Simulation summary

[r2SCAN] Pd2PtCd (space group P4/mmm): ΔEf = -0.27 eV/atom
[HSE06] Na(H2S)(SeH) (space group C2/m): calculated electronic band gap = 4.07 eV
[r2SCAN] Mg2CdAs2 (space group P3m1): volume per atom = 21.7 A^3/atom
[r2SCAN] SeO2 (space group Pmc2_1): ΔEf = -0.66 eV/atom; vs experiment: SeO2 (P42/mbc): formation enthalpy = -56.33 kcal/mol (298 K)
[r2SCAN+D4] ZnSb2O3Cl2 (space group R32): volume per atom = 19.5 A^3/atom; vs experiment: ZnSb2O3Cl2 (Pnma): volume = 19.29 Å³/atom (298 K, diffraction)
[r2SCAN] SrBi6Te (space group P4/mmm): smallest principal value of ħω_p = 3.83 eV, total solar absorptance of a smooth, flat surface = 11 %, LSPR quality factor −ε′/ε″ (λ = 633 nm) = 3.17, reflectance R at λ = 633 nm = 89 %, daylight transmittance at a film thickness of 10 nm = 40 %
[optB86b-vdW] RhO(OH) (space group Pmn2_1): ρ = 6.83 g/cc, E_compound − E_competing phases = -36 meV/atom
[PBEsol] CaMgCd (space group Imma), wavelength: 300, thickness: 10: smallest principal value of ħω_p = 5.18 eV, ratio of the two largest principal plasma energies (smaller/larger) = 0.93, reflectance R at λ = 300 nm = 49 %, LSPR quality factor −ε′/ε″ (λ = 300 nm) = 0.64, L* value = 90, redness (a*) = -2
[r2SCAN] LaYSi2 (space group Cmcm): ρ = 4.92 g/cc, E_compound − E_competing phases = 11 meV/atom, atomization energy per atom = 5.19 eV/atom, total DOS at the Fermi energy = 0.69 per eV per atom
[an optimally tuned hybrid (PBE-based, with a spin-orbit correction)] AlSn2TaO6 (space group R3): calculated direct–fundamental bandgap difference (optimally tuned hybrid functional) = 0.76 eV
[r2SCAN, of the electrons alone, at long wavelengths] Ca3B2N4 (space group Pm-3m): refractive index n = 2.014, birefringence = 0.000
[a learned potential, which relaxed it where DFT didn't] Sr3LaInO6 (space group R-3c): MLIP-optimized volume = 15.52 A^3/atom, E_form (relaxed and evaluated with an ML potential) = -2.927 eV/atom, ML-predicted energy above hull at the ML-relaxed geometry = 65 meV/atom
[r2SCAN+rVV10] Ta2NiTe5 (space group Cmcm): total magnetic moment per atom = 0.00 μB per atom
[r2SCAN, from the optical spectrum] Sr2Mg3In (space group P6_3/mmc): plasma frequency of the Drude term = 3.01 eV
[PBEsol, from the optical spectrum] Hf2SnC MAX phase, wavelength: 800, thickness: 10: plasma frequency of the Drude term = 5.09 eV
[r2SCAN, from the optical spectrum] LiSrIn4 (space group Cmcm): plasma frequency of the Drude term = 4.69 eV